Calculated properties

| formula | space group | case | measured | functional | result |
|---|---|---|---|---|---|
| Li2SrNb2O7 | Cmcm | +0.75% biaxial strain in the (001) plane | unstrained Li2SrNb2O7 (Cmcm): volume 11.74 Å³/atom (diffraction) | PET-OMat-S (machine-learned potential) | volume 12.4 Å³/atom |
| Si₃CGe₂ | P3m1, No. 156 | +3% equibiaxial strain in (0001), other strain components zero | - | GFN1-xTB (tight binding) | electronic density of states near the Fermi level (within about 0.2 eV) 0.050 states/eV per atom; strain energy 20.76 meV/atom; average in-plane stress (tensile positive) 6.282 GPa |
| FeSe2 | P63/mmc | - | FeSe2 (ferroselite, Pnnm): density 7.134 g/cm³ (298 K, X-ray cell volume) | PBE+D3(BJ) | density 6.497 g/cc; average nearest-neighbour interatomic distance 2.408 Å; unit cell dimension a 3.268 Å; c-axis lattice parameter 11.82 Å; shortest Fe nearest-neighbor distance 2.408 Å |
| In₄TeSe₂S | P3m1, No. 156 | - | - | HSEsol | calculated smallest valence-to-conduction band gap at the same k-point 0.833 eV |